Simulation summary

tetragonal Cs2CuAuCl6 (I4/mmm) by DFT-HSE06 => calculated smallest direct gap 1.570 eV, hole mass (harmonic mean over directions) 0.611 m_e
(001) orthorhombic ZrTaN3 surface (Pnma), d_slab = 12.0 Å by DFT-HSE06 => calculated smallest direct gap 1.124 eV
(100) tetragonal Cs3Ag2Cl3Br2 surface (I4/mmm), d_slab = 7.7 Å by DFT-HSE06 => calculated smallest direct gap 4.012 eV
InAlCl6 (C2), sheet, 2 layers by rVV10 => calculated smallest direct gap 3.584 eV
orthorhombic ordered Sn0.625Ge0.375O (Pmm2) by GW (G₀W₀@r2SCAN) => calculated smallest direct gap 0.609 eV
Cs2Te3 (Immm), (100) surface, 8.8 Å film by HSEsol => calculated smallest direct gap 1.290 eV
Sc5SbSe5, (100) film, about 12 Å thick, orientation given in the ordered crystal's axes, with bismuth in place of the outermost scandium by DFT-HSE06 => calculated smallest direct gap 0.912 eV
monoclinic ordered Sn0.4Ge0.6Se0.8Te0.2 (Cm) by DFT-HSE06 => calculated smallest direct gap 0.521 eV
(001) monoclinic RuPS surface (P21/c), d_slab = 10.8 Å by DFT-PBEsol => calculated smallest direct gap 0.481 eV
monoclinic Ge2PtSe2Te2 (C2/m) by r2SCAN+rVV10 => calculated smallest direct gap 0.344 eV
Pb5CdS6 (C2/m), (010) surface, 12.3 Å film by DFT-HSE06 => calculated smallest direct gap 2.002 eV
(100) tetragonal ordered Mg0.5Hg0.25Zn0.25S surface (I-42m), d_slab = 11.3 Å by HISS+SOC => calculated smallest direct gap 3.355 eV
(100) tetragonal Fr2MgF4 surface (I4/mmm), d_slab = 6.3 Å by DFT-HSE06 => calculated smallest direct gap 5.406 eV
(11-20) rhombohedral CdAlSbS surface (R3m), d_slab = 8.5 Å by DFT-HSE06 => calculated smallest direct gap 2.096 eV
(110) orthorhombic LaPSe surface (Pnma), d_slab = 10.3 Å by DFT-HSE06 => calculated smallest direct gap 1.091 eV
SrGeF (R-3m), (11-20) surface, 4.1 Å film by DFT-HSE06 => calculated smallest direct gap 1.206 eV
(100) monoclinic Ba2Cu2Cd2S5 surface (C2/m), d_slab = 6.6 Å by DFT-HSE06 => calculated smallest direct gap 2.101 eV; vs measured: bulk Ba2Cu2Cd2S5 (C2/m): band gap 2.21 eV (UV-vis diffuse reflectance)
(110) monoclinic Ba4Bi2S surface (C2/m), d_slab = 8.9 Å by DFT-HSE06 => calculated smallest direct gap 1.115 eV
(100) tetragonal LaAgOSe surface (P4/nmm), d_slab = 6.1 Å by r2SCAN+D4 => calculated smallest direct gap 1.040 eV
orthorhombic BeSiN2 (Pna21) by HSE12s => calculated smallest direct gap 6.847 eV
(100) eta-uranyl oxide surface, d_slab = 5.2 Å by DFT-PBEsol => calculated smallest direct gap 2.035 eV; vs measured: bulk UO3 (P21): band gap 2.17 eV (experimental value quoted from Idriss)
tetragonal RuIn3 (P42/mnm) by DFT-HSE06 => calculated smallest direct gap 1.113 eV
(010) orthorhombic CdGaNO surface (Pca21), d_slab = 13.8 Å by HISS => calculated smallest direct gap 2.465 eV
(010) orthorhombic ordered Sc0.4In0.2Al0.4N surface (Imm2), d_slab = 4.4 Å by DFT-HSE06 => calculated smallest direct gap 2.686 eV
KNO2 (P21/c), (010) surface, 9.5 Å film by DFT (LDA) => calculated smallest direct gap 2.222 eV
(11-20) rhombohedral PbSnSSe surface (R3m), d_slab = 10.5 Å by DFT-HSE06 (remark: doubtful: the cells may differ in a second way, such as a distortion that only some of them made, so their differences needn't come from the stated change) => calculated smallest direct gap 1.146 eV
monoclinic strontium selenate (SrSeO4) (P21/c), (001) surface plane, d_slab = 10.4 Å by HSE12s => calculated smallest direct gap 6.247 eV
(010) orthorhombic MgCd2STe2 surface (Imm2), d_slab = 6.6 Å by TM => calculated smallest direct gap 1.904 eV
(100) tetragonal ordered CdS0.8Te0.2 surface (I-4m2), d_slab = 6.3 Å by r2SCAN+rVV10 => calculated smallest direct gap 1.450 eV; vs measured: CdS0.8Te0.2 (alloy, wurtzite, P63mc): optical gap 2.0 eV (film, direct allowed transition, optical transmission)
triclinic CsHS2O7 (P-1) by DFT-HSE06 => calculated smallest direct gap 7.436 eV
BaSrSi (Pnma) by DFT-HSE06 => calculated smallest direct gap 0.351 eV
tetragonal ordered CuIn0.5Al0.5Se2 (I-42m) by HSE12 => calculated smallest direct gap 1.554 eV